DFT results

TlSc$_2$InSe$_4$ [R$\bar{3}$m, rhombohedral], spin-paired calculation / r²SCAN+rVV10 / calculated least direct gap 1.25 eV
CaB$_2$O$_4$ [Pbcn, orthorhombic] / r2SCAN meta-GGA / energy of formation -2.91 eV per atom [experiment: formation enthalpy = -2031 kJ/mol, or -3.0071 eV/atom (298 K)]
K$_3$Cu$_3$Se$_2$S [Cmcm, orthorhombic] / HSE06 hybrid DFT / calculated least direct gap 2.64 eV
CaSO4 [I-42m] / r2SCAN meta-GGA / calculated least direct gap 7.07 eV
Pt$_6$Sn$_2$P [P$\bar{6}$2m, hexagonal], (10$\bar{1}$1) surface / r2SCAN meta-GGA / surface energy 0.80 J/m²
Ti$_2$Mo$_5$S$_{13}$ [P6$_3$/m, hexagonal] / r2SCAN meta-GGA / volume 18.0 Å³ per atom
ErNiSi$_3$ [Cmmm, orthorhombic] / r2SCAN meta-GGA / volume 15.9 Å³ per atom [experiment: volume = 16.12 Å³/atom (295 K, diffraction)]
LiErO$_2$ [P2$_1$/c, monoclinic] / HSE06 hybrid DFT (remark: 4f levels left out) / calculated least direct gap 5.87 eV
barrier layer of 6 nm TiN whose Σ5(210) grain boundaries are stuffed with scandium / GGA-PBE / solution energy of copper 0.832 eV / migration barrier of copper 0.978 eV / boundary energy 1.63 J/m²
tetradymite-type Bi2Te2Se [R-3m], (0001) surface / HSE06, with the vacuum from r²SCAN+rVV10 / ionisation energy by HSE06 5.39 eV / electron affinity by HSE06 4.62 eV
Cs5C8 [R-3m], (0001) surface, another cut / r²SCAN+rVV10 / surface energy 0.12 J/m²
AlB2-type NbB$_2$ / r2SCAN meta-GGA / volume 9.2 Å³ per atom
cubic BaZrO$_3$ [Pm$\bar{3}$m, cubic] / a hybrid's calculation of manganese's light (HSE06 ΔSCF on r²SCAN+U's structure, scaled to measurement) / energy of Mn⁴⁺'s ²E line 1.85 eV
ThGeSe [P4/nmm, tetragonal] / r²SCAN+rVV10 / volume 24.1 Å³ per atom
CsTh$_2$Te$_6$ [Amm2, orthorhombic], (102) surface / GGA-PBE / surface energy 0.23 J/m²
In2O3: In2O3 with 1 Ga, 1 O and 1 H added, and 1 In removed, in charge state +1, structure 86755d / our DFT code (PBEsol) / energy from the start -0.07 eV
dilute solid solution of molybdenum in copper held at 380 °C and −0.8 GPa / our DFT code (LDA) (remark: positive pressure is hydrostatic tension) / solute-vacancy binding energy 0.0289 eV / exchange barrier 0.854 eV / solute's relaxation volume 5.84 Å³ / log10 of the solute's D in cm²/s -19.37
RbIrSn$_4$ [I4/mcm, tetragonal] / GGA-PBE / energy of formation -0.23 eV per atom
YGaGeO$_5$ [C2/c, monoclinic] / r2SCAN meta-GGA / density 5.55 g/cm³ / energy above competing phases 63 meV/atom / cohesive energy 5.69 eV/atom
RhPdSi$_2$ [P2$_1$/c, monoclinic], (100) surface / RPBE / adsorption energy of H by RPBE -0.57 eV / adsorption energy of CO by RPBE -0.47 eV / adsorption energy of H less that of CO by RPBE -0.11 eV
ScCoSn [Pnma, orthorhombic], (101) surface / BEEF-vdW, on RPBE's structures / adsorption energy of N by BEEF-vdW -0.91 eV
TlCdZrF7 [Cmcm] / r2SCAN meta-GGA / energy of formation -3.19 eV per atom
BeCd$_3$ [P6$_3$/mmc, hexagonal] / r2SCAN meta-GGA / energy of formation 0.32 eV per atom
Sr$_2$Pt$_2$In [C2/c, monoclinic] / r2SCAN meta-GGA / energy of formation -0.93 eV per atom
elpasolite Cs$_2$NaLuCl$_6$ [Fm$\bar{3}$m, cubic] / HSE06 hybrid DFT / calculated least direct gap 6.87 eV
LuZrF7 [P-1] / r2SCAN meta-GGA / energy of formation -4.17 eV per atom
Sb$_2$Se$_3$ [P2$_1$/c, monoclinic], interstitial H (H$_{i}$) / the study of a defect (r²SCAN+rVV10, against HSE06's band edges) / defect's formation energy in mid-gap, under the growth that favours it 1.04 eV
B2 PdAl [Pm-3m] / r2SCAN meta-GGA / net moment 0.00 μB per atom
Ra$_5$Cl$_2$F$_8$ [R3m, rhombohedral] / r2SCAN meta-GGA / net moment 0.00 μB per atom
Mg-doped GaAs (10^20.1 cm⁻³) grown at 550 °C with an anion share of 0.42 / VASP (PBEsol) (remark: in holes, at the solubility limit) / log10 of the doping limit per cm³ 18.80
Be-ZIF (2-Br, 4-Cl, 5-Cl) / r²SCAN-D4 / largest sphere that fits 8.56 Å
ThZrIr2Sb2 [R3m] / r²SCAN+D4 / net moment 0.00 μB per atom